First-principles data

DFT-PBEsol gives CrPd₅Ru₃ [Imm2, #44] an avg. distance from Pd to its 12 NNs of 2.700 Å.
DFT-r2SCAN gives L10 NiFe [P4/mmm, #123] an electronic density of states near the Fermi level (within about 0.4 eV) of 0.620 states/eV per atom, a spin polarization near E_F of -56.80 % and a highest spin moment of any atom of 2.951 μ_B. As measured, Fe0.5Ni0.5 (alloy, Fm-3m) has an ordered moment of 2.6 μB (for Fe, neutron diffraction and magnetometry).
DFT-r2SCAN predicts that an As-on-Cu substitution (AsCu) in PtCu₃ [Pm3̄m, #221] (on 1 of 24 sublattice sites) has an electronic density of states near the Fermi level (within about 0.4 eV) of 0.327 states/eV per atom.
SevenNet-0 (machine-learned potential) gives AgNbO₃ [P2₁/c, #14] an average volume per atom of 12.8 Å³ per atom. In the lab, AgNbO3 (Pbcm) shows a volume of 12.15 Å³/atom (292 K, diffraction).
DFT-r2SCAN gives a Co-on-Fe substitution (CoFe) (next to 4 Al and 10 Fe) in Fe₃Al [P4/mmm, #123] (on 1 of 24 sublattice sites) (remark: doubtful) an energy of substitution of -0.23 eV.
r²SCAN-L predicts that As substituting for Ge (6-fold site) in TiV3C2Ge2 [P3m1] (1 in 8) has an electronic density of states near the Fermi level (within about 0.4 eV) of 0.580 states/eV per atom.
BEEF-vdW gives a C-on-N substitution (CN) in KTaN₂ [I4̄2d, #122] (on 1 of 16 sublattice sites) (remark: doubtful: it includes the strain energy of another functional's geometry) an energy of substitution of 3.61 eV.
HSEsol predicts that a Mg₂HgZnS₄(112̄0) slab [P3m1, #156] (6.0 Å thick) has a calculated smallest direct gap of 3.137 eV.
HSE03 predicts that Ga₂Al₃P₅ [C2, #5] has a calculated smallest direct gap of 2.638 eV.
DFT-r2SCAN predicts that Zr₄CoNi₃Bi₄ [P4̄3m, #215] has a formation energy per atom of -0.39 eV atom⁻¹.
HSEsol gives a LaCrS₃(010) slab [Pnma, #62] (7.5 Å thick) an ionization potential of 6.04 eV.
DFT-PBEsol gives the (010) surface of CuSnSbSe3 [P21/m] (6.0 Å film) an average nearest-neighbor distance ⟨d_NN⟩ of 2.488 Å, a film thickness (nucleus to nucleus) of 4.412 Å and a shortest interatomic distance of 2.330 Å.
DFT-HSE06 predicts that a Nb-on-Cu substitution (NbCu) in stannite Cu₂ZnGeSe₄ (on 1 of 8 sublattice sites) has a calculated largest gap near E_F of 0.331 eV and a calculated HOMO-LUMO gap of 0.000 eV. When undoped Cu2ZnGeSe4 (phase not stated) is measured, the band gap is 1.63 eV (direct).
DFT-HSE06 predicts that PdWP₂ [P6₃/mmc, #194] (remark: doubtful) has an electronic density of states near the Fermi level (within about 0.2 eV) of 0.193 states/eV per atom.
MACE-MPA-0 (machine-learned potential) predicts that CoAgAl [I4mm, #107] has a polycrystalline shear modulus in the Voigt-Reuss-Hill approximation of 51.15 GPa, an isotropic Young's modulus in the Voigt–Reuss–Hill (VRH) scheme of 134.2 GPa, a C11 of 180.7 GPa, a C12 of 72.73 GPa, a C13 of 103.7 GPa and a C33 of 147.3 GPa.
DFT-r2SCAN gives a Co₅Pd(101̄0) slab [P3̄m1, #164] (8.8 Å thick) an average nearest-neighbor distance ⟨d_NN⟩ of 2.422 Å, a film thickness (nucleus to nucleus) of 7.613 Å and a shortest interatomic distance of 2.368 Å.
MS-B86bl predicts that a LaYNi₂Ge₄(110) slab [Amm2, #38] (4.4 Å thick) (remark: doubtful: it includes the strain energy of another functional's geometry) has an E_surf of 1.25 J m⁻².
DFT-r2SCAN gives In4Al2P2SbAs3 [Pm] a strong-absorption onset (α = 10 μm⁻¹) of 2.154 eV, a reflectance at 589 nm of 34.82 %, an index of refraction n for 589 nm light of 3.832, a 589 nm extinction coefficient of 0.411, an index of refraction n for 193 nm light of 1.224 and a 193 nm extinction coefficient of 2.519.
r²SCAN+D3(BJ) predicts that a P-on-O substitution (PO) (site 2 of 4) in Bi₂Al₄O₉ [Pbam, #55] (on 1 of 18 sublattice sites) has a total magnetization of the cell of 1 μ_B and a highest spin moment of any atom of 0.444 μ_B.
r²SCAN+rVV10 gives Nb4Co5NiAl2 [Amm2] an average volume per atom of 13.0 Å³ per atom.
DFT-PBEsol gives a Sb-on-Si substitution (SbSi) in anticotunnite Mg₂Si (on 1 of 16 sublattice sites) an electronic density of states near the Fermi level (within about 0.4 eV) of 0.217 states/eV per atom.
DFT-r2SCAN predicts that a RbTl₂F₇(100) slab [Cmmm, #65] (13.8 Å thick) has an ionization potential of 9.03 eV.
DFT-HSE06 predicts that a neutral Ti vacancy (VTi) (3-fold site) in Ti₈CN₄ [R3̄m, #166] (26-atom host supercell, chemical potentials taken from the elemental phases) (remark: doubtful: it includes the strain energy of another functional's geometry) has an E_f of 2.71 eV.
DFT-HSE06 predicts that BaCa₂Zn₂Ga₂ [R3̄m, #166] (remark: doubtful: it includes the strain energy of another functional's geometry) has a formation energy per atom of -0.36 eV atom⁻¹.